First-principles data

Within r2SCAN, CoPdNi4 intermetallic (space group No. 99) is found to have a magnetic moment of 0.9 μB/atom.
Within PBEsol, Pt2NiAg intermetallic (space group No. 123) is found to have a magnetic moment of 0.3 μB/atom.
A (010)-oriented surface of CoPt2Cu4 intermetallic (space group No. 71) (slab thickness = 9.0 Å) was studied in r2SCAN, where its magnetic moment equals 0.3 μB/atom.
A (11-20)-oriented surface of lanthanum cobalt aluminum oxide La2CoAlO6 (space group No. 148) (slab thickness = 5.4 Å) was studied in r2SCAN+rVV10, where its magnetic moment equals 0.4 μB/atom.
A (001)-oriented surface of sodium molybdenum fluoride NaMoF6 (space group No. 225) (slab thickness = 12.6 Å) was studied in HSE06, where its magnetic moment equals 0.1 μB/atom.
Within HSE06, a (10-10)-oriented surface of gadolinium lanthanum oxide GdLa2O3 (space group No. 164) (slab thickness = 6.1 Å) is found to have a magnetic moment of 1.2 μB/atom.
MnNi2 intermetallic (space group No. 141) was studied in r2SCAN+rVV10, where its magnetic moment equals 1.6 μB/atom.
Within SOGGA, Sn4Co3FeLa4N4 (space group No. 121) is found to have a magnetic moment of 0.2 μB/atom.
Within r2SCAN, a (10-10)-oriented surface of chromium palladium arsenide CrPdAs (space group No. 189) (slab thickness = 5.6 Å) is found to have a magnetic moment of 1.3 μB/atom.
A (001)-oriented surface of gamma-MnO2 (space group No. 12) (slab thickness = 10.5 Å) was studied in LDA (remark: not the ground state), where its magnetic moment equals 1.0 μB/atom.
Within vdW-DF2, Mn4BrClI10 (space group Imm2) is found to have a magnetic moment of 1.0 μB/atom.
A (100)-oriented surface of RhCo8 intermetallic (space group No. 139) (slab thickness = 3.7 Å) was studied in HSE06, where its magnetic moment equals 1.9 μB/atom.
Within PBEsol, a (110)-oriented surface of Ti4RuCoCu2 intermetallic (space group No. 99) (slab thickness = 10.8 Å) is found to have a magnetic moment of 0.0 μB/atom.
A (10-11) film of CoNi2Al2 (about 9 Å thick (on the ordered crystal's own axes), with In for the outermost Al) was studied in PBEsol, where its magnetic moment equals 0.0 μB/atom.
the vanadium hafnium molybdenum oxide V2HfMoO8 (space group No. 35) was studied in r2SCAN-L, where its magnetic moment equals 0.2 μB/atom.
Within r2SCAN, the (11-20) surface of Ru3Co2Ni (space group P3m1) (7.9 Å film) is found to have a magnetic moment of 1.0 μB/atom.
the samarium scandium germanide SmScGe (space group No. 139) was studied in PBEsol, where its magnetic moment equals 2.0 μB/atom. Experimentally, SmScGe (I4/mmm) has a saturation moment per atom of 0.06667 μB (approximate).
Within SCAN, Ru2Ge3 (space group I4/mmm) (remark: doubtful: the run may have ended in a false, metastable or unconverged electronic or spin state) is found to have a magnetic moment of 0.0 μB/atom.
Within PBEsol, K2MnF5 (space group P4/mmm) (remark: not the ground state) is found to have a magnetic moment of 0.5 μB/atom.
A (110)-oriented surface of Ru4CoAl5 intermetallic (space group No. 123) (slab thickness = 4.2 Å) was studied in PBEsol, where its magnetic moment equals 0.2 μB/atom.
Within BLYP+SOC, PdNi3 (space group P4/mmm) is found to have a magnetic moment of 0.5 μB/atom. Measurements on Ni0.75Pd0.25 (alloy, Fm-3m) find a saturation moment per atom of 0.59 μB.
Within r2SCAN+rVV10, FeCo5Ni2 intermetallic (space group No. 139) is found to have a magnetic moment of 1.7 μB/atom.
CrZn4Ir4 intermetallic (space group No. 8) was studied in r2SCAN, where its magnetic moment equals 0.2 μB/atom.
VMnRuCo intermetallic (space group No. 216) was studied in r2SCAN, where its magnetic moment equals 1.2 μB/atom.